DFT results

Q: What does r²SCAN+rVV10 give for HgMoF6 (P63/mmc)?
A: The calculated minimum direct energy gap is 0.661 eV.

Q: What does PET-OMat-S+D3(BJ) (machine-learned potential) give for ordered In0.375Ga0.625Se0.625S0.375 (P3m1, trigonal) (biaxial ε_∥ = -1.5%, (0001) plane)?
A: The ΔE vs. the undeformed cell is 3.580 meV atom⁻¹ and the ⟨σ_∥⟩ (tension positive) is -1.566 GPa.

Q: What does PET-OMat-S+D3(BJ) (machine-learned potential) give for Ca4N2HBr (R-3m, rhombohedral)?
A: The formation energy from the elements is -1.30 eV/atom.

Q: What does CHGNet 0.3.0 (machine-learned potential) give for KErS2 (P63/mmc, hexagonal)?
A: The Hill shear modulus is 15.02 GPa, the Young's modulus (Voigt–Reuss–Hill average) is 40.14 GPa, the stiffness matrix element C11 is 63.73 GPa, the stiffness matrix element C12 is 31.98 GPa, the stiffness matrix element C13 is 30.50 GPa and the stiffness matrix element C33 is 55.08 GPa.

Q: What does BEEF-vdW give for Cd3Zn4SSe6 (Cm, monoclinic) ([010] axis strained uniaxially by -0.75%)?
A: The calculated E_g is 0.89 eV.

Task: estimate the HSE06+D3 result for CSe2 (P42/mnm) (at 0.5 GPa).
Answer: calculated minimum direct energy gap 2.978 eV

Task: estimate the SevenNet-0 (machine-learned potential) result for Ba2Zn7Cd (P-4m2) (-1% uniaxial strain along [110]).
Answer: volume 23.5 A^3/atom

Q: What does vdW-DF2 give for Ti3NbAl8 (Cm, monoclinic)?
A: The density of states N(E) averaged over approximately E_F ± 0.4 eV is 0.448 states/eV per atom.

Q: What does DFT (r2SCAN) give for CoNi3Cu4 (P-4m2, tetragonal)?
A: The formation energy from the elements is 0.08 eV/atom.

Task: estimate the DFT (r2SCAN) result for GaS (P63/mmc) (started as NiAs type).
Answer: formation energy from the elements -0.43 eV/atom
Measurements on GaS (hexagonal, P63/mmc) find a formation enthalpy of -209.2 kJ/mol (298 K).

Q: What does DFT (PBEsol) give for HgSnBi (I4mm, tetragonal)?
A: The crystallographic density D_x is 10.94 g/cc, the mean nearest-neighbor separation is 3.230 Å, the a-axis lattice constant is 3.471 Å, the length of lattice vector c is 13.31 Å and the ⟨d⟩ from the Hg site to its 12 NNs is 3.328 Å.

Task: estimate the DFT (PBEsol) result for ZrCrSb (Pnma, orthorhombic) ([010] axis strained uniaxially by -0.8%).
Answer: magnetic moment 0.00 μB/atom

Q: What does rev-vdW-DF2 give for ZrTeSe4 (C2/m, monoclinic) (biaxial ε_∥ = -1.5%, (100) plane)?
A: The harmonic mean of the directional hole effective masses is 0.145 m_0, the ΔE vs. the undeformed cell is 4.276 meV atom⁻¹ and the ⟨σ_∥⟩ (tension positive) is -1.720 GPa.

Q: What does DFT (PBEsol) give for Zr5Co (Cmmm, orthorhombic)?
A: The volume is 20.0 A^3/atom.

Task: estimate the DFT (r2SCAN) result for In3AlAs4 (Cm).
Answer: crystallographic density D_x 5.167 g/cc, mean nearest-neighbor separation 2.550 Å, a-axis lattice constant 15.72 Å, b 4.229 Å, length of lattice vector c 7.326 Å and interaxial angle β in the conventional cell 117.7 degrees

Q: What does PET-MAD-S 1.6 (machine-learned potential) give for Li2RaSiSe4 (I-42m) (on the lattice of Li2RaGeSe4)?
A: The compression modulus is 31 GPa.

Q: What does DFT (r2SCAN) give for LiCd2InSe4 (I-42m, tetragonal) (biaxial ε_∥ = +1.5%, (001) plane)?
A: The harmonic mean of the directional hole effective masses is 0.425 m_0, the ΔE vs. the undeformed cell is 1.419 meV atom⁻¹ and the ⟨σ_∥⟩ (tension positive) is 0.546 GPa.

Q: What does hybrid DFT (HSE06) give for MnRu2Sb (Fm-3m, cubic)?
A: The volume is 14.9 A^3/atom.

Q: What does hybrid DFT (HSE06) give for ScTaPt4Ga2 (P-6m2, hexagonal)?
A: The formation energy from the elements is -1.01 eV/atom.

Task: estimate the PBEsol0 result for orthorhombic GeSe ((001) biaxial strain, ε_∥ = +3%, ε_⊥ = 0).
Answer: calculated E_g 2.26 eV
In the lab, unstrained GeSe (orthorhombic, Pnma) shows a band gap of 1.16 eV.

Q: What does r²SCAN+rVV10 give for PbSnO2 (Pmmn)?
A: The reflectivity R(λ = 589 nm) is 20.00 %, the refractive index n (λ = 589 nm) is 2.471, the imaginary part of the refractive index at 589 nm is 0.553, the refractive index n (λ = 193 nm) is 1.710 and the imaginary part of the refractive index at 193 nm is 1.394.

Q: What does r²SCAN+D3(BJ)-ATM give for Al7PAs4Sb2 (R3m)?
A: The formation energy from the elements is -0.48 eV/atom.

Q: What does SevenNet-0 (machine-learned potential) give for SrNi2Pb2 (I4/mmm, tetragonal) (remark: doubtful: it relaxed to a cell whose proportions differ from the given one's by over 8%)?
A: The volume is 23.6 A^3/atom.

Q: What does AM05 give for NiCuZn2Se4 (I-42m, tetragonal)?
A: The density of states N(E) averaged over approximately E_F ± 0.2 eV is 0.668 states/eV per atom.

Task: estimate the LAK result for YAgSSe (P21, monoclinic) (under an applied pressure of 2 GPa).
Answer: harmonic mean of the directional hole effective masses 0.573 m_0

Q: What does DFT (PBEsol) give for Hf5C4O (R-3m, rhombohedral)?
A: The lowest optical phonon frequency at Γ (imaginary shown as negative) is 65.99 1/cm.

Q: What does MACE-MPA-0 (machine-learned potential) give for BaSrMnO4 (I4mm)?
A: The compression modulus is 91 GPa.

Task: estimate the SevenNet-l3i5 (machine-learned potential) result for TiMoIr2Co4 (Cmmm, orthorhombic).
Answer: compression modulus 193 GPa

Task: estimate the hybrid DFT (HSE06) result for Cu8Ga (I4/mmm, tetragonal).
Answer: calculated E_g 0.00 eV

Task: estimate the DFT (r2SCAN) result for rhombohedral LaNiO3 (biaxial ε_∥ = -1.5%, (0001) plane).
Answer: volume 10.9 A^3/atom
Experiment gives unstrained LaNiO3 (R-3c) a volume of 11.25 Å³/atom (diffraction).

Q: What does DFT (PBEsol) give for FeCo2NiPd (P-1, triclinic) (ordered, space group P-1, 80% unlike pairs)?
A: The magnetic moment is 1.38 μB/atom.

Task: estimate the MACE-MPA-0+D3(BJ) (machine-learned potential) result for Ag3AsO3 (R3c, rhombohedral) (biaxial ε_∥ = +0.75%, (0001) plane).
Answer: volume 14.0 A^3/atom